Simulation summary

LC-ωPBE gives Ag3HfF7 (space group Cm) a lowest optical phonon frequency at Γ (imaginary shown as negative) of 16.73 cm^-1.

r²SCAN+rVV10 gives trigonal PtS2Se2Sn (space group P3m1) (remark: without LO-TO splitting) a maximum zone-center phonon frequency (no LO-TO splitting) of 341 cm^-1.

r²SCAN gives trigonal Cd3Hg2MgTe6 (space group P3m1) a lowest optical phonon frequency at Γ (imaginary shown as negative) of 16.39 cm^-1.

optB88-vdW gives trigonal Ge3S3Se2Te (space group P3m1) a D(E) averaged from about 0.2 eV below to about 0.2 eV above EF of 0.306 states/eV per atom.

PET-OMAD-S (machine-learned potential) gives Pb2Zn2S3Se (space group R3m) (remark: without LO-TO splitting) a maximum zone-center phonon frequency (no LO-TO splitting) of 307 cm^-1.

PBEsol gives KZn4Sb3 (space group P4/mmm) a bulk modulus B0 of 28 GPa.

vdW-DF2 predicts that CoO2Pd delafossite has a calculated electronic band gap of 0.00 eV. Experiment gives CoO2Pd (R-3m) a band gap of 0 eV (a metal, no gap).

r²SCAN predicts that hexagonal B2InSZr4 (space group P-6m2) has a room-temperature resistivity of 45.8 μΩ cm.

AM05 predicts that orthorhombic HfSn2 (space group Cmcm) (-1.5% isotropic strain within the (001) plane) has a V/N of 21.7 Å³/atom.

r²SCAN gives hexagonal Mg3O4Zn (space group P-6m2) (at 6 gigapascals) a V/N of 10.6 Å³/atom.

DD-RSH-CAM predicts that rhombohedral BeHgS4Zn2 (space group R3m) (under uniaxial strain of +0.75% in the [1-100] direction) has a calculated lowest direct band-gap energy E_dir of 2.465 eV.

r²SCAN gives rhombohedral CrMo3Ru2 (space group R-3m) (-1.2% isotropic strain within the (11-20) plane) a D(E) averaged from about 0.2 eV below to about 0.2 eV above EF of 0.619 states/eV per atom, an elastic strain energy of 6.226 meV atom⁻¹ and a mean in-plane stress (negative in compression) of -5.706 GPa.

PBEsol gives rhombohedral C6MgN6O6Sr2 (space group R-3) a bulk modulus B0 of 70 GPa.

HSE06 predicts that orthorhombic AsB2N (space group Pmn2_1) (at the lattice parameters of B2NP) (remark: doubtful) has a calculated lowest direct band-gap energy E_dir of 0.718 eV.

TM gives rhombohedral Cu4PSi (space group R-3m) (remark: doubtful: the cell isn't fully relaxed) an E_form of 0.01 eV per atom.

PBEsol gives tetragonal Bi2CuGa3Te2 (space group P-4m2) (remark: doubtful) a c-axis phonon thermal conductivity κph at T = 300 K of 5.867 W/(m K).

r²SCAN predicts that tetragonal Al3MgSr (space group I-4m2) has a D(E) averaged from about 0.2 eV below to about 0.2 eV above EF of 0.254 states/eV per atom, a direction-averaged Drude plasma frequency of 4.195 eV, an intraband plasma energy for polarisation parallel to the basal plane of 4.736 eV, a bare c-axis plasma frequency ωp,c of 2.817 eV, an orientation-averaged ρλ product of 22.49 10⁻¹⁶ Ω m² and an in-plane ρλ product of 18.03 10⁻¹⁶ Ω m².

SCAN predicts that MgYCu2Si2 (space group P-3m1) has a V/N of 16.2 Å³/atom.

MS-PBEl gives orthorhombic Pd2Sc2Zn (space group Immm) (at the lattice parameters of Sc2Ni2Zn) a D(E) averaged from about 0.2 eV below to about 0.2 eV above EF of 0.575 states/eV per atom.

PBEsol gives tetragonal AlAu6Pd (space group I4/mmm) an E_form of -0.22 eV per atom.

PBEsol predicts that NaAg4Br5 (space group I4/mmm) (-0.8% biaxial strain in the (001) plane) has a lowest optical phonon frequency at Γ (imaginary shown as negative) of 19.35 cm^-1.

SevenNet-0 (machine-learned potential) predicts that triclinic Ge3OSe5 (space group P1) has an isotropic aggregate VS of 1.646 km s⁻¹ and a Debye temperature derived from elastic moduli of 183.1 K.

PBEsol+SOC predicts that trigonal HfS3Se3V2 (space group P3m1) (at the lattice parameters of HfSn2S3Se3) has a calculated electronic band gap of 0.00 eV.

PET-MAD-S 1.6+D3(BJ) (machine-learned potential) predicts that CsSrH2F (space group P4/mmm) has a lowest optical phonon frequency at Γ (imaginary shown as negative) of 46.68 cm^-1.